Q: What does PBE give for the (110) surface of B2 CoFe (space group Pm-3m) (4.0 Å film)?
A: The net magnetic moment μ is 2.23 μB per atom.

Q: What does PBE give for the (010) surface plane of Pt2SeTe3 (space group Cm) (d_slab = 4.0 Å)?
A: The work function Φ is 4.14 eV.

In experiments on ZrO2 (tetragonal, P42/nmc), the mean surface energy is 0.9 J/m² (nanostructure, surface enthalpy, nanocrystalline samples, area from XRD crystallite size, oxide melt solution calorimetry).
Q: What does MACE-MPA-0 (machine-learned potential) give for the (100) surface plane of t-zirconia (d_slab = 5.4 Å)?
A: The surface energy σ is 1.49 J/m^2.

Q: What does PBEsol give for the (100) surface of Mn2Cu3 (space group C2/m) (3.7 Å film)?
A: The net magnetic moment μ is 1.71 μB per atom.

In the lab, Cs2SnCl6 (Fm-3m) shows an optical gap of 4.89 eV (powder, diffuse reflectance).
Q: What does HSE06@PBE give for vacancy-ordered double perovskite cesium hexachlorostannate (space group Fm-3m)?
A: The calculated band-gap energy is 3.95 eV.

Task: estimate the AM05 result for Al at the Si position (site 2 of 3) in Sn3Si3N8 (space group Pm) (1 out of 6) (remark: doubtful: the moment doesn't fit the electron count, so bands are partly filled on this k-mesh).
Answer: net μ_spin per cell 0.773 μ_B and largest atomic spin magnetic moment 0.102 μ_B

Task: estimate the BLYP result for the (110) surface plane of Fe2CoAl (space group P4/mmm) (d_slab = 7.7 Å).
Answer: net magnetic moment μ 1.51 μB per atom

Q: What does LDA give for the (11-20) surface plane of lithium indium oxide (space group R-3m) (d_slab = 9.5 Å)?
A: The calculated lowest direct band-gap energy E_dir is 1.599 eV.

Q: What does r²SCAN give for the (10-11) surface plane of ilmenite-type cadmium titanate (d_slab = 8.7 Å)?
A: The surface energy σ is 1.21 J/m^2.

Q: What does PBEsol give for the (100) surface plane of Si2CGe (space group Pmn21) (d_slab = 8.5 Å)?
A: The electron affinity is 4.51 eV.

Task: estimate the PBE+D3 result for Ga2SeS (space group P-3m1).
Answer: average volume per atom 23.7 Å³/atom

Q: What does PBE give for the (111) surface plane of fcc titanium (d_slab = 19.0 Å)?
A: The density of electronic states g(E) within roughly 0.2 eV on either side of the Fermi level is 1.826 states/eV per atom.